{"formula": "LiO2W", "sg": "C2/c, No. 15", "xc": "r²SCAN+U", "maximum atomic magnetic moment μ_max [Bohr magnetons]": 1.29, "spontaneous magnetization [T]": 0.00}
{"formula": "AsAu2PZr", "sg": "P2_1/m, No. 11", "xc": "r²SCAN+rVV10", "volume per atom [Å3/atom]": 17.8}
{"formula": "PbCl2-type CaF2", "xc": "an optimally tuned hybrid", "calculated bandgap [eV]": 13.01, "measured": "CaF2 (Fm-3m): band gap = 12.0 eV"}
{"formula": "NiO4W", "sg": "I4_1md, No. 109", "xc": "r²SCAN+U", "remark": "the magnetic order is undecided", "net spin moment [μB/atom]": 0.33}
{"formula": "CsGaTe2", "sg": "I-42d", "xc": "hybrid DFT (HSE06)", "net spin moment [μB/atom]": 0.00}
{"formula": "AgBr2F12Nb2", "sg": "P-1, No. 2", "xc": "rev-vdW-DF2", "maximum atomic magnetic moment μ_max [Bohr magnetons]": 0.25, "spontaneous magnetization [T]": 0.00, "energy of the lowest non-ferromagnetic order relative to the ferromagnetic state [meV per magnetic atom]": -13}
{"formula": "Fe5PbY12", "sg": "Immm, No. 71", "xc": "DFT (LDA)", "formation energy per atom [eV/atom]": -0.11}
{"formula": "Cu5NbO4", "sg": "P1, No. 1", "xc": "DFT (r2SCAN)", "formation energy per atom [eV/atom]": -1.20}
{"formula": "Ca2LaMg2O12Ta2Y", "sg": "P1, No. 1", "xc": "DFT (r2SCAN)", "calculated bandgap [eV]": 4.92}
{"formula": "AuBa6Ge2Hf2O18Sc", "sg": "I4/mmm, No. 139", "xc": "DFT (r2SCAN)", "net spin moment [μB/atom]": 0.00}
{"formula": "Sc4PtGa3", "sg": "Amm2", "case": "(311) surface", "xc": "DFT (r2SCAN)", "specific surface energy [J m⁻²]": 1.38}
{"formula": "Sb2Se7V", "sg": "P-1, No. 2", "xc": "r²SCAN+rVV10", "volume per atom [Å3/atom]": 27.8}
{"formula": "MnNb2S6Ta", "sg": "Cmc2_1, No. 36", "xc": "r²SCAN+rVV10", "maximum atomic magnetic moment μ_max [Bohr magnetons]": 4.02, "spontaneous magnetization [T]": 0.00, "magnitude of the spin polarization at the Fermi level [%]": 0.00, "energy of the lowest non-ferromagnetic order relative to the ferromagnetic state [meV per magnetic atom]": -6}
{"formula": "CO6SnZn2", "sg": "P2_1/m, No. 11", "xc": "r²SCAN+rVV10", "net spin moment [μB/atom]": 0.00}
{"formula": "LaMgGaTe4", "sg": "I-4", "xc": "r²SCAN+rVV10", "volume per atom [Å3/atom]": 31.9}
{"formula": "C2In4Ni", "sg": "C2/m, No. 12", "xc": "DFT (r2SCAN)", "formation energy per atom [eV/atom]": -0.04}